- (112̄0)-oriented rhombohedral Ga₄AlP₂As₃ surface (#160), 7.8 Å film: r²SCAN valence band maximum below the vacuum level 5.40 eV
- monoclinic In₂Ga₂P₃Bi (#8), tin-for-indium substitution (next to 4 P), 12.5% Sn: r²SCAN DOS near EF (about ±0.4 eV) 0.140 states/eV per atom
- monoclinic BiSb₃Se₃Te₃ (#6), neutral vacancy on the tellurium sublattice (next to 1 Bi and 2 Sb), 40-atom cell: HSE06@PBE calculated largest energy gap near the Fermi level 0.501 eV, calculated HOMO-LUMO gap 0.501 eV
- MnFe2Co (Imm2): PET-OMat-S (machine-learned potential) (remark: without LO-TO splitting) top zone-centre optical mode 306 cm-1
- orthorhombic BaLaAuSi₃ (#38): r²SCAN DOS near EF (about ±0.4 eV) 0.431 states/eV per atom
- (110)-oriented CsCl-type CoSi surface (#221), 11.7 Å film: PBEsol total magnetic moment per atom 0.20 Bohr magnetons per atom
- In2GaAl2N5 (R3m), C substituting for N (next to 3 Ga and 1 In), 1 in 15: HSEsol calculated largest energy gap near the Fermi level 1.763 eV, calculated HOMO-LUMO gap 0.000 eV
- (112̄0)-oriented rhombohedral HfTaCN surface (#160), 4.7 Å film: PBEsol surface energy per unit area 3.36 J m⁻²
- (010)-oriented orthorhombic Ta₂O₅ surface (#59), 19.7 Å film: HSE06@PBE calculated band gap 2.90 eV [measured: bulk Ta2O5 (Amm2): band gap 4.0 eV (powder, diffuse reflectance)]
- Al3As2Sb (P3m1), Te substituting for As (site 1 of 2), 1 in 8: PBE calculated largest energy gap near the Fermi level 0.510 eV, calculated HOMO-LUMO gap 0.000 eV
- hexagonal Nb₃CN₂ (#187), neutral vacancy on the niobium sublattice (next to 3 C and 3 N), 24-atom cell: PBE DOS near EF (about ±0.4 eV) 0.340 states/eV per atom
- Mg3H4O5 (P-3m1), neutral H vacancy (site 2 of 2), 48-atom cell: rev-vdW-DF2 (remark: doubtful: the moment doesn't fit the electron count, so bands are partly filled on this k-mesh) net magnetic moment of the simulation cell (spin only) 0.750 μB, maximum site-projected spin moment 0.403 μB
- HfZrCN (P4/mmm), neutral N vacancy, 32-atom cell: PBE DOS near EF (about ±0.4 eV) 0.242 states/eV per atom
- ThSi2-type BaGe₂: PW91 (remark: doubtful: it includes the strain energy of another functional's geometry) E_form -0.51 eV per atom
- (112̄0)-oriented rhombohedral Hf₂PtNiSn₂ surface (#160), 8.7 Å film: PBEsol surface energy per unit area 2.04 J m⁻²
- GeBiSbTe4 (C2/m): rev-vdW-DF2 E_form -0.15 eV per atom